r2SCAN run on Zn3BeSe4 (space group R3m) finished: mean atomic volume = 21.4 Å3/atom
r2SCAN run on CoNi (space group R-3m) finished: mean atomic volume = 10.6 Å3/atom
r2SCAN run on D019 Mn3Ge finished: mean atomic volume = 13.7 Å3/atom
r2SCAN+U run on Ba3CdCo2O6 (space group C2) finished: mean atomic volume = 17.7 Å3/atom
r2SCAN run on Al3B (space group R-3m) finished: mean atomic volume = 13.5 Å3/atom
HSE06 run on chalcopyrite BeGeN2 finished: mean atomic volume = 9.1 Å3/atom
HSE06 run on Cd2ZnGa3As3S3 (space group Pmm2) finished: mean atomic volume = 23.2 Å3/atom
r2SCAN run on Mg4B7F (space group P-3m1) finished: mean atomic volume = 9.9 Å3/atom
r2SCAN run on Bi2O2(TeO3) (space group Cm) finished: mean atomic volume = 16.4 Å3/atom [experimental value: Bi2O2(TeO3) (Aem2): volume = 16.48 Å³/atom (diffraction)]
r2SCAN run on LiW3O8 (space group P-1) finished: mean atomic volume = 11.1 Å3/atom
r2SCAN run on HgAl2GeSb4 (space group I-4) finished: mean atomic volume = 30.5 Å3/atom
r2SCAN run on GaMo4O6 (space group P4/mbm) finished: mean atomic volume = 11.8 Å3/atom
r2SCAN+U run on Nb3V5O20 (space group P1) finished: mean atomic volume = 15.8 Å3/atom
HSE06 run on olivine-type beryllium aluminum oxide finished: mean atomic volume = 8.1 Å3/atom [experimental value: volume = 8.14 Å³/atom (diffraction)]
r2SCAN run on Sc3ZnH4 (space group P4/mmm) finished: mean atomic volume = 11.4 Å3/atom
HSE06 run on GdTaO3 (space group Amm2) finished: mean atomic volume = 12.9 Å3/atom
r2SCAN run on Y6C2O2N (space group C2/m) finished: mean atomic volume = 16.7 Å3/atom
r2SCAN+rVV10 run on TlLaGa4I8 (space group I-4) finished: mean atomic volume = 36.0 Å3/atom
r2SCAN run on Ni3In2Sb (space group P6/mmm) finished: mean atomic volume = 17.0 Å3/atom
r2SCAN run on Pa4Ru7As6 (space group Im-3m) finished: mean atomic volume = 17.1 Å3/atom
r2SCAN+rVV10 run on Sr9O7 (space group P-6m2) finished: mean atomic volume = 20.4 Å3/atom
PBEsol run on ThOs4As10P2 (space group C2/m) finished: mean atomic volume = 17.7 Å3/atom
r2SCAN+rVV10 run on Ni9In7Se4 (space group R-3m) finished: mean atomic volume = 16.6 Å3/atom
HSE06 run on Sm3CuGeS7 (space group P63) finished: mean atomic volume = 21.2 Å3/atom